Calculated properties

We ran LDA (VWN) on VTaHfC3 (P3m1) (on the lattice of VTaNbC3) and found that its average DOS within approximately ±0.2 eV of the Fermi level is 0.282 states/eV per atom.
We ran r²SCAN+rVV10 on 1T-hafnium(IV) sulfide and found that its average volume per atom is 22.4 A^3/atom.
When tetragonal HfGeSi$_{2}$O$_{8}$ (I$\bar{4}$m2, No. 119) (under biaxial strain of -3% in the (001) plane) is calculated with PBEsol, the lattice parameter along the a axis is 6.201 Å, the lattice constant c is 6.146 Å, the ρ$_{calc}$ is 6.116 g/cm3, the mean nearest-neighbour (NN) spacing is 1.690 Å, the shortest bond length from Hf to its first coordination sphere is 1.991 Å and the maximum distance from Hf to its first-shell neighbors is 2.292 Å.
When monoclinic cadmium metastannate (C2/m, No. 12) (under biaxial strain of -1% in the (001) plane) is calculated with r2SCAN, the average volume per atom is 13.2 A^3/atom.
We ran PET-OMAD-S (machine-learned potential) on M'-YTaO4 (P2/c) (-1% uniaxial strain along [001]) and found that its average volume per atom is 12.1 A^3/atom. When unstrained YTaO4 (P2/c) is measured, the volume is 12.22 Å³/atom (diffraction).
We ran PBE on Sr2TiSnO6 (I4/m) (+2.4% biaxial strain in the (001) plane) and found that its strain energy is 11.54 meV per atom and its average of the two in-plane principal stresses (tension taken as positive) is 6.006 GPa.
We ran PBE+D3(BJ) on hexagonal TiTaS$_{4}$ (P$\bar{6}$m2, No. 187) and found that its ρ$_{calc}$ is 5.324 g/cm3, its mean nearest-neighbour (NN) spacing is 2.448 Å, its lattice parameter along the a axis is 3.304 Å, its lattice constant c is 11.78 Å and its ⟨d$_{NN}$⟩ (Ta site, 6-fold coordination) is 2.469 Å.
We ran MACE-MPA-0 (machine-learned potential) on rhombohedral Na$_{2}$TaNbO$_{6}$ (R3, No. 146) and found that its Hill shear modulus is 57.65 GPa, its VRH-averaged elastic modulus E is 147.4 GPa, its elastic stiffness constant C$_{11}$ is 208.4 GPa, its elastic stiffness constant C$_{12}$ is 68.79 GPa, its elastic stiffness constant C$_{13}$ is 64.18 GPa and its elastic stiffness constant C$_{33}$ is 186.7 GPa.
When tetragonal Sr$_{3}$O$_{2}$Se (I4/mmm, No. 139) is calculated with HSE06@PBE, the calculated band gap E$_{g}$ is 3.36 eV.
We ran GFN1-xTB (tight binding) on trigonal GaAl$_{2}$P$_{3}$ (P3m1, No. 156) (under biaxial strain of -2.4% in the (0001) plane) and found that its average volume per atom is 21.0 A^3/atom.
When rhombohedral Mn$_{3}$SnN (R$\bar{3}$m, No. 166) is calculated with PBE, the average volume per atom is 12.6 A^3/atom.
We ran rigid-ion Morse (force field) on orthorhombic SnSiO$_{4}$ (Cmmm, No. 65) (under uniaxial strain of +1% in the [001] direction) and found that its strain energy is 0.945 meV per atom and its axial stress under uniaxial loading (tensile positive) is 2.973 GPa.